First-principles data

YCo2SiAs in I4mm by mBEEF => mean atomic volume 14.8 Å^3/atom
trigonal HfZr$_{4}$TaN$_{6}$ in P3m1, trigonal by HSE06 => theoretical electronic band gap 0.00 eV
trigonal VSn$_{2}$S$_{2}$Se$_{4}$ in P3m1, trigonal, cell parameters taken from TaSn$_{2}$S$_{2}$Se$_{4}$ by rev-vdW-DF2 => net magnetic moment μ 0.12 μB per atom
tetragonal VSb$_{2}$ in I4/mcm, tetragonal, biaxially strained by -1% in the (110) plane by HSE06 => mean atomic volume 19.2 Å^3/atom; vs experiment: unstrained VSb2 (I4/mcm): volume = 20.18 Å³/atom (293 K, diffraction)
tetragonal TiO$_{2}$ in I4/mmm, tetragonal by HSE06 => mean atomic volume 24.7 Å^3/atom; vs experiment: TiO2 (P42/mnm): volume = 10.39 Å³/atom (diffraction)
NbRh2Zn in Fmmm by HSE06 => mean atomic volume 14.4 Å^3/atom
tetragonal LiY$_{2}$AuO$_{2}$Te$_{2}$ in P$\bar{4}$m2, tetragonal, +2.4% [100] uniaxial strain by PBEsol => strain energy per atom 3.804 meV/atom, uniaxial stress σ (positive in tension) 2.632 GPa
trigonal MgScTi in P3m1, trigonal, cell parameters taken from MgScZr by PBEsol => lowest ω$_{opt}$(Γ) (< 0 if imaginary) 90.42 cm^-1